DFT results

Q: What does r2SCAN give for the thallium strontium oxide Tl₂Sr₃O₆ (Pbam)?
A: The formation energy is -2.03 eV/atom.

Q: What does the study of a defect in DD-RSH-CAM (with r²SCAN's lattice and size correction) give for antisite arsenic on the gallium sublattice (As_Ga) in As₇Ga₈P (F4̄3m)?
A: The donor level below the CBM (DD-RSH-CAM) is 0.80 eV and the DD-RSH-CAM energy separation between the deepest defect level and the nearer of the VBM and CBM is 0.80 eV.

Q: What does r2SCAN give for a neutral nitrogen-site vacancy (V_N) in yttrium titanium nitride Y₅Ti₃N₈ (R3̄m) (μ_N at the N-rich limit)?
A: The defect formation energy is 3.14 eV.

Task: estimate the r2SCAN result for the calcium manganese oxide Ca₂Mn₃O₈ (C2/m).
Answer: stabilization energy of the lowest collinear or noncollinear state relative to the ferromagnet 11 meV per magnetic atom

Q: What does r²SCAN+rVV10 give for Ba4LaO5 (I4)?
A: The shear modulus G is 40 GPa and the elastic modulus (E) is 103 GPa.

Q: What does HSE06 give for the lead niobium oxide Pb₃Nb₄O₁₃ (R3m)?
A: The calculated direct band gap is 3.94 eV.

Task: estimate the HSE06 result for the zinc beryllium sulfide Zn₃BeS₄ (I4̄2m).
Answer: calculated direct band gap 4.05 eV

Q: What does r²SCAN+rVV10 give for bismuth tantalate (Pbcn)?
A: The magnetization M is 0.00 μB per atom.

Q: What does G0W0@r²SCAN (with r²SCAN's spin-orbit coupling added) give for KSbSe₂ (P1̄)?
A: The calculated lowest direct energy gap at the G0W0 level including spin–orbit interaction is 2.45 eV and the calculated offset of the smallest direct gap above the band gap in G0W0 with SOC is 0.04 eV.

Task: estimate the r2SCAN result for YAgAl2 (R-3m).
Answer: density ρ 5.34 g/cc, signed distance to the hull of all other phases (positive above) 18 meV atom⁻¹, cohesion energy 4.00 eV/atom and DOS at the Fermi level 0.51 per eV per atom

Task: estimate the the study of adsorption in HSE06+D4 (starting from r²SCAN+rVV10's structures) result for the (001) surface of Cs3SbI (C2/m).
Answer: ΔE_ads(CO) at the HSE06-D4 level -0.18 eV

Task: estimate the vdW-DF3-opt2 result for the yttrium aluminum carbide YAlC (Cmcm).
Answer: density ρ 4.39 g/cc, signed distance to the hull of all other phases (positive above) -14 meV atom⁻¹ and DOS at the Fermi level 0.13 per eV per atom

Task: estimate the r²SCAN+rVV10 result for the yttrium thallium telluride Y₅Tl₂Te₂ (Cmce).
Answer: cell volume per atom 28.3 Å^3/atom

Q: What does r2SCAN give for the sodium barium rhodium hydride NaBaRhH₆ (F4̄3m)?
A: The cell volume per atom is 13.1 Å^3/atom.

Q: What does GW (G0W0@r²SCAN) give for the thulium actinium oxide TmAcO₃ (Pnma) (remark: 4f levels left out)?
A: The calculated Eg is 6.51 eV.

Q: What does HSE06 give for the lead hafnium fluoride Pb₂HfF₈ (C2/m)?
A: The calculated direct band gap is 6.50 eV.

Q: What does r²SCAN+rVV10 give for B₄C₁₆HfN₁₆Zn (P3̄m1)?
A: The K0 is 20 GPa.

Q: What does r2SCAN give for BeNa₂O₄Si (P2₁/c)?
A: The cell volume per atom is 10.7 Å^3/atom.
In experiments on BeNa2O4Si (Pca21), the volume is 10.51 Å³/atom (diffraction).

Q: What does HSE06 give for the sodium lanthanum titanium oxide NaLaTiO₄ (Cmc2₁)?
A: The formation energy is -3.03 eV/atom.

Task: estimate the r²SCAN+rVV10 result for Ba2P2O7 (Pnma).
Answer: cell volume per atom 16.2 Å^3/atom
In the lab, it shows a volume of 16.36 Å³/atom (296 K, diffraction).

Q: What does r2SCAN give for a dilute La solute in ScTi2N3 (Immm)?
A: The dilute heat of solution of La is 1.28 eV, the solution energy of La at the solubility limit is 3.32 eV and the misfit volume of La is 17.5 Å3.

Task: estimate the r2SCAN result for Mg5ZrPd6 (Immm).
Answer: K0 108 GPa

Q: What does r2SCAN give for the sodium palladium silicide NaPd₃Si₂ (Imm2)?
A: The K0 is 115 GPa.

Task: estimate the r2SCAN result for the La-Ni-Sn compound La₃Ni₃Sn (Cmcm).
Answer: formation energy -0.44 eV/atom

Q: What does r²SCANh give for C₃Hf₈N₁₆Si (C2/m) (spin polarization neglected)?
A: The formation energy is -1.24 eV/atom.

Q: What does r²SCANh give for HgZn31O16Se16 (C2)?
A: The cell volume per atom is 16.5 Å^3/atom.

Task: estimate the r²SCAN+rVV10 result for the (100) surface of CdZn3Ge4N8 (P1).
Answer: surface formation energy 1.93 J m⁻²

Task: estimate the B3LYP result for S₃₂Si₁₅Sn (I4̄).
Answer: cell volume per atom 24.4 Å^3/atom

Task: estimate the a hydrogen-like model (on r²SCAN's band mass) result for aluminum in an interstitial position (Alᵢ) in copper indium tin selenide CuInSnSe₄ (I4̄) (remark: a hydrogen-like estimate).
Answer: donor ionisation energy (EC − ED) 0.01 eV

Task: estimate the r2SCAN result for Co₃Mo₂Si Laves phase (remark: the magnetic order is undecided).
Answer: maximum local magnetic moment 0.72 μB, μ0M 0.11 T, magnitude of the spin polarisation of the Fermi-level density of states 19 % and min(E_non-FM) − EFM -2 meV per magnetic atom

Q: What does r²SCAN+D4 give for AsGeSe (Pnna)?
A: The K0 is 26 GPa.

Q: What does r²SCAN+U give for Cr₂O₆Te(110) surface (P4₂/mnm)?
A: The valence band maximum below the vacuum level is 6.92 eV.